Calculated properties

compound & space group & functional & result & measured \\
\hline
CsCuSnF$_6$ & P312 & r2SCAN shifted to the HSE06 gap & refractive index perpendicular to the c axis at 589 nm 1.48; RI at 589 nm (along c) 1.44 & - \\
RbU$_2$O$_5$F & P4/mmm & r2SCAN+U shifted to the HSE06 gap & refractive index perpendicular to the c axis at 589 nm 2.04; RI at 589 nm (along c) 1.85 & - \\
Fe$_5$Cr(PO$_4$)$_6$ & R3 & r2SCAN+U shifted to the HSE06 gap & refractive index perpendicular to the c axis at 589 nm 1.92; RI at 589 nm (along c) 2.01 & - \\
Cs2SrMgAs2 & P-4m2 & r2SCAN+rVV10 shifted to the HSE06 gap & refractive index perpendicular to the c axis at 589 nm 3.01; RI at 589 nm (along c) 2.97 & - \\
MgFeGeO$_4$ & Imma & r2SCAN+U shifted to the HSE06 gap & index of refraction along a at a wavelength of 589 nm 1.94; RI at 589 nm (along b) 1.95; RI at 589 nm (along c) 1.95 & - \\
PbAuF$_5$ & C2/c & r2SCAN+rVV10 shifted to the HSE06 gap & refractive index at 589 nm at 27° to the c axis 1.68; RI at 589 nm (along b) 1.89; refractive index at 589 nm in a direction 37° from the a axis 1.95 & - \\
Cu$_3$TaS$_4$ & Pmn2$_1$ & r2SCAN shifted to the HSE06 gap & index of refraction along a at a wavelength of 589 nm 3.89; RI at 589 nm (along b) 3.96; RI at 589 nm (along c) 4.05 & Cu3TaS4 (P-43m): refractive index 2.19 (film, at 852 nm, optical interference fringes) \\
RbKSnO$_3$ & C2/c & r2SCAN shifted to the HSE06 gap & n(589 nm) nearly ⊥ bc 1.71; refractive index at 589 nm at 3° to the c axis 1.76; RI at 589 nm (along b) 1.77 & - \\
C$_6$H$_6$Br$_3$N & P2$_1$/m & r2SCAN+rVV10 shifted to the HSE06 gap & RI at 589 nm (along b) 1.65; refractive index at 589 nm at 51° to the c axis 1.86; refractive index at 589 nm in a direction 34° from the a axis 2.11 & - \\
ZnScInS$_3$ & Cmcm & r2SCAN shifted to the HSE06 gap & index of refraction along a at a wavelength of 589 nm 2.93; RI at 589 nm (along b) 2.96; RI at 589 nm (along c) 2.91 & - \\
SrRuSbO$_6$ & P312 & r2SCAN shifted to the HSE06 gap & refractive index perpendicular to the c axis at 589 nm 2.31; RI at 589 nm (along c) 2.07 & - \\
8H-SiC & P63mc & r2SCAN shifted to the HSE06 gap & refractive index perpendicular to the c axis at 589 nm 2.56; RI at 589 nm (along c) 2.59 & SiC (2H, P63mc): refractive index 2.6173 (at 650.9 nm, in the basal plane, prism); SiC (phase not stated): refractive index 2.7167 (single crystal, at 532.1 nm, along c) \\
BaBi$_2$SnS$_6$ & R3 & r2SCAN+rVV10 shifted to the HSE06 gap & refractive index perpendicular to the c axis at 589 nm 3.92; RI at 589 nm (along c) 3.73 & - \\
BaMgTiF$_7$ & P2$_1$/c & r2SCAN+U shifted to the HSE06 gap & refractive index at 589 nm in a direction 22° from the a axis 1.51; RI at 589 nm (along b) 1.52; refractive index at 589 nm at 25° to the c axis 1.54 & - \\
K$_2$CdSb(SH)S$_3$ & P$\bar{1}$ & r2SCAN+rVV10 shifted to the HSE06 gap & refractive index n for 589 nm light polarised nearly perpendicular to (010) 2.13; refractive index at 589 nm in a direction 6° from the a axis 2.25; refractive index at 589 nm at 6° to the c axis 2.31 & - \\
RbMgInBr$_6$ & P$\bar{3}$1c & r2SCAN+rVV10 shifted to the HSE06 gap & refractive index perpendicular to the c axis at 589 nm 1.83; RI at 589 nm (along c) 1.80 & - \\
Rb$_4$Tb$_3$NpS$_8$ & R$\bar{3}$m & r2SCAN+rVV10 shifted to the HSE06 gap & refractive index perpendicular to the c axis at 589 nm 2.52; RI at 589 nm (along c) 2.15 & - \\
Tl$_2$Ba$_4$O$_6$(CO$_3$) & Cm & r2SCAN shifted to the HSE06 gap & refractive index approximately perpendicular to (001) at a wavelength of 589 nm 2.01; refractive index at 589 nm in a direction 3° from the a axis 2.04; RI at 589 nm (along b) 2.07 & - \\
MgUI$_6$ & P$\bar{3}$1m & r2SCAN+rVV10 shifted to the HSE06 gap & refractive index perpendicular to the c axis at 589 nm 2.12; RI at 589 nm (along c) 2.19 & - \\
monoclinic SrCuInP2 & C2/m & r2SCAN shifted to the HSE06 gap & refractive index at 589 nm at 26° to the c axis 3.31; RI at 589 nm (along b) 3.37; refractive index at 589 nm in a direction 39° from the a axis 3.56 & - \\
NaPaBr$_6$ & C2/m & r2SCAN+rVV10 shifted to the HSE06 gap & refractive index at 589 nm at 53° to the c axis 1.97; RI at 589 nm (along b) 1.97; refractive index at 589 nm in a direction 35° from the a axis 1.99 & - \\
BaGeB$_2$S$_6$ & P1 & r2SCAN shifted to the HSE06 gap & refractive index at 589 nm in a direction 28° from the a axis 2.46; refractive index at 589 nm in a direction 30° from the b axis 2.47; refractive index at 589 nm at 36° to the c axis 2.57 & - \\
NaTlZn$_2$F$_6$ & P4/mmm & r2SCAN shifted to the HSE06 gap & refractive index perpendicular to the c axis at 589 nm 1.68; RI at 589 nm (along c) 1.67 & - \\
C$_7$H$_8$N$_2$O$_8$ & P$\bar{1}$ & r2SCAN+rVV10 shifted to the HSE06 gap & refractive index at 589 nm in a direction 53° from the a axis 1.52; refractive index at 589 nm in a direction 38° from the a axis 1.81; refractive index at 589 nm at 36° to the c axis 1.91 & - \\